With DFT (LDA), we obtain for Cd3Zn2Se2Te3 (space group R3m, rhombohedral) ((0001) in-plane biaxial strain of +0.75%) a computed smallest direct gap of 0.187 eV.
With hybrid DFT (HSE06), we obtain for CaMg2Sb2 (space group P-3m1) a computed smallest direct gap of 2.052 eV.
Calculations on In2SbP (space group P-4m2, tetragonal) with HSE12s yield a computed smallest direct gap of 0.361 eV.
With hybrid DFT (HSE06), we obtain for CsInW2O8 (space group P-3m1) a computed smallest direct gap of 6.408 eV.
Calculations on RbIO3 (space group Pmn21, orthorhombic) (in the unit cell of CsIO3) with DFT (PBEsol) yield a computed smallest direct gap of 2.718 eV. As measured, unstrained RbIO3 (R3m) has a band gap of 4.0 eV (powder).
With SCAN0, we obtain for GeSi5 (space group I-4m2, tetragonal) a computed smallest direct gap of 1.950 eV.
Calculations on CsRbGe2F6 (space group Pm) with hybrid DFT (HSE06) yield a computed smallest direct gap of 4.998 eV.
Calculations on InAl3PSb3 (space group R3m) with DFT (PBEsol) yield a computed smallest direct gap of 0.283 eV.
Calculations on Zr2Sn3S10 (space group P-3m1, trigonal) with optB88-vdW yield a computed smallest direct gap of 1.526 eV.
Calculations on Ga2GeO5 (space group Cmcm, orthorhombic) with hybrid DFT (HSE06) yield a computed smallest direct gap of 4.786 eV.
Calculations on CaPb2I6 (space group C2/m) with hybrid DFT (HSE06) yield a computed smallest direct gap of 3.399 eV.
Calculations on Li2GeSe3 (space group Cc) with hybrid DFT (HSE06) yield a computed smallest direct gap of 2.682 eV.
Calculations on GaSF (space group R3m, rhombohedral) (at 6 GPa) with DD-RSH-CAM yield a computed smallest direct gap of 5.934 eV.
With DFT (r2SCAN), we obtain for NaICl2 (space group R-3m, rhombohedral) a computed smallest direct gap of 2.665 eV.
With hybrid DFT (HSE06), we obtain for BaSrAs2 (space group P-6m2, hexagonal) a computed smallest direct gap of 1.314 eV.
Calculations on CsAlF4 (space group P4/mmm) (on the lattice of RbAlF4) with hybrid DFT (HSE06) yield a computed smallest direct gap of 10.07 eV.
With HSEsol, we obtain for BaCaMgTe3 (space group Cmcm, orthorhombic) ((100) in-plane biaxial strain of +1.5%) a computed smallest direct gap of 2.372 eV.
With hybrid DFT (HSE06), we obtain for BaNb2O6 (space group C2/m, monoclinic) a computed smallest direct gap of 5.137 eV. Experimentally, BaNb2O6 (C2221) has a band gap of 3.77 eV (powder, diffuse reflectance).
Calculations on In5P2As3 (space group R3m, rhombohedral) with hybrid DFT (HSE06) yield a computed smallest direct gap of 0.703 eV. As measured, In5P2As3 (alloy, F-43m) has a band gap of 0.79 eV (film, 77 K, photoluminescence).
Calculations on CsRb2ReO4 (space group I-4, tetragonal) (+2.4% biaxial strain parallel to (001), zero out-of-plane strain) with DFT (PBEsol) yield a computed smallest direct gap of 1.998 eV.
With GLLB-SC, we obtain for Ca6SeSTe4 (space group C2/m, monoclinic) (in the unit cell of Sr6SeSTe4) a computed smallest direct gap of 3.854 eV.
With DFT (PBEsol), we obtain for InAl3As4 (space group P3m1, trigonal) a computed smallest direct gap of 0.951 eV.
With r²SCAN0, we obtain for TiSi4C5 (space group I-4m2) a computed smallest direct gap of 2.744 eV.
With hybrid DFT (HSE06), we obtain for GaVO4 (space group I41/a, tetragonal) (remark: doubtful: it relaxed to a cell whose proportions differ from the given one's by over 8%) a computed smallest direct gap of 4.623 eV, a hole mass (harmonic mean over directions) of 5.009 m_e, a shear modulus (Hill average) of 25.53 GPa, a Young's modulus (Hill average) of 62.51 GPa, an elastic constant C11 of 159.7 GPa and an elastic constant C12 of 98.55 GPa.
Calculations on CsIn2ClBr2 (space group I4/mmm, tetragonal) with GW (G0W0@r²SCAN) yield a computed smallest direct gap of 3.525 eV.
Calculations on HgZn4S5 (space group I-4, tetragonal) ((001) in-plane biaxial strain of -0.8%) with r²SCAN0 yield a computed smallest direct gap of 3.517 eV.
With DFT (r2SCAN), we obtain for Mg2ZrTiO6 (space group C2/m, monoclinic) a computed smallest direct gap of 2.675 eV.
Calculations on Ga2BAs2Sb (space group Imm2, orthorhombic) with hybrid DFT (HSE06) yield a computed smallest direct gap of 1.792 eV.
With TPSS, we obtain for Li6NBr3 (space group P-3m1, trigonal) (in the unit cell of Li6NCl3) a computed smallest direct gap of 2.617 eV.
Calculations on Mg4Zn2S4TeSe (space group Cm, monoclinic) ([001]–[010] shear strain: +3%) with DFT (PBEsol) yield a computed smallest direct gap of 2.392 eV.
With PBE0-1/3+SOC, we obtain for Pb4SnTe5 (space group C2/m, monoclinic) (remark: doubtful: differences from other cells or methods may come from unequal k-meshes, smearings or other settings) a computed smallest direct gap of 0.671 eV. Measurements on Pb0.8Sn0.2Te (alloy, Fm-3m) find a band gap of 0.21 eV (300 K, p-type, electrolyte contact, near-surface region, capacitance-voltage extrapolation).
With rMGGAC, we obtain for SnC (space group P42/mnm, tetragonal) (-0.5% [001] uniaxial strain) (remark: doubtful: the run may have ended in a false, metastable or unconverged electronic or spin state) a computed smallest direct gap of 1.627 eV.